At the DFT-r2SCAN level, Ta2BeB [P21/m] shows an enthalpy of formation of -0.6 eV atom⁻¹. At the DFT-r2SCAN level, Al5C3N [P63mc] shows a volume per atom of 11 Å3/atom. As measured, it has a volume of 11.22 Å³/atom (diffraction). At the DFT-r2SCAN level, the (311) surface of Zr4Cu2In5 [C2/m] shows an electron work function of 4.1 eV. According to r2SCAN+rVV10, SrICl [Pnma] has a volume per atom of 31 Å3/atom.